Simulation summary

With LDA, we obtain for the (1 1 1) L12 Co$_3$Ta surface (10.4 Å slab) (remark: doubtful: it includes the strain energy of another functional's geometry) a surface formation energy of 3.22 J m⁻².
With PBEsol, we obtain for a Cr-for-Mn substitution (Cr$_{\mathrm{Mn}}$) in MnNaSb in P4/nmm, No. 129 (substitution level 1/8) a lattice constant a of 4.286 Å, a unit-cell edge length c of 7.438 Å, a ⟨d$_{NN}$⟩ (dopant site, 4-fold coordination) of 2.705 Å and an atomic volume change ΔΩ/Ω$_0$ of -0.880 %.
With WC, we obtain for Pb$_3$La$_4$ in I$\bar{4}$3d, No. 220 a heat of formation of -0.63 eV/atom. When it is measured, the formation enthalpy is -489.1 kJ/mol (300 K, direct isoperibol calorimetry).
Calculations on the (1 0 0) Al$_2$GaAsSb$_2$ surface in Imm2, No. 44 (4.2 Å slab) with PBE+D3(BJ) (remark: doubtful: it includes the strain energy of another functional's geometry) yield a surface formation energy of 0.64 J m⁻².